compound, symmetry, theory, remark, highest phonon wavenumber at q = 0 (without LO–TO splitting) [cm-1], expt.
yttrium barium copper oxide, Pmmm, rVV10, without LO-TO splitting, 553, -
MgAl2O4 spinel, Fd-3m, DFT-PBE, without LO-TO splitting, 732, "highest zone-centre phonon = 782 cm⁻¹ (cubic spinel, single crystal, Raman spectroscopy)"
lithium trivanadate, P21/m, "PET-OMAD, harmonic, on a structure that the potential relaxed and DFT didn't", without LO-TO splitting, 1037, -
zinc aluminate spinel, Fd-3m, DFT (LDA), without LO-TO splitting, 774, "highest zone-centre phonon = 758 cm⁻¹ (single crystal, Raman)"
beta-manganese sulfide, -, BLYP, without LO-TO splitting, 262, "MnS (rock salt, Fm-3m): highest zone-centre phonon = 185 cm⁻¹ (infrared reflectance)"
inverse spinel nickel ferrite, Imma, r2SCAN0, without LO-TO splitting, 748, "NiFe2O4 (alloy, Fd-3m): highest zone-centre phonon = 705 cm⁻¹ (295 K, polarized Raman)"
K3YF6, P21/c, SCAN, without LO-TO splitting, 470, -
hcp zinc, P63/mmc, revPBE+D3, without LO-TO splitting, 192, "highest zone-centre phonon = 4.57 THz (hcp, 80 K, Γ3+ mode)"
potassium thioantimonate, Cmc21, DFT-PBEsol, without LO-TO splitting, 369, "highest zone-centre phonon = 390 cm⁻¹ (powder, Raman)"
zinc-blende gallium phosphide, F-43m, r2SCAN0, without LO-TO splitting, 371, highest zone-centre phonon = 364.8 cm⁻¹ (far-infrared ellipsometry)
2H-SnS2, P-3m1, PBE+D3, without LO-TO splitting, 333, "highest zone-centre phonon = 339 cm⁻¹ (single crystal, room-temperature far-infrared reflectivity)"
tetragonal strontium molybdate, -, r2SCAN+D4, without LO-TO splitting, 905, "highest zone-centre phonon = 887 cm⁻¹ (powder, Raman)"
orthorhombic tantalum(V) nitride, -, optB86b-vdW, without LO-TO splitting, 881, "Ta3N5 (orthorhombic Ta3N5, Cmcm): highest zone-centre phonon = 910 cm⁻¹ (film, 300 K, Raman spectroscopy)"
alpha-copper gallium oxide, -, DFT-PBEsol, without LO-TO splitting, 705, "highest zone-centre phonon = 729 cm⁻¹ (rhombohedral delafossite, Raman spectroscopy)"
rubidium chlorate, R3m, optB86b-vdW, without LO-TO splitting, 879, -
zinc-blende ZnS, F-43m, revPBE, without LO-TO splitting, 250, "highest zone-centre phonon = 278 cm⁻¹ (at 16 K, by Raman scattering)"